Computed values

compound & symmetry & system & theory & calculated direct band gap [eV] & observed \\
\hline
cubic SrHfO3 & Pm-3m & started as Pm-3m & HSE06@PBE & 5.865 & SrHfO3 (Pnma): band gap 6.1 eV (film, spectroscopic ellipsometry) \\
MgHg3Se2Te2 & Cmm2, no. 35 & - & DFT-r2SCAN & 0.254 & - \\
butter of arsenic & P21/c, no. 14 & at 8 GPa & DD-r2SCANH & 4.321 & - \\
CsCdAlP2 & C2/m, no. 12 & - & HSEsol & 1.684 & - \\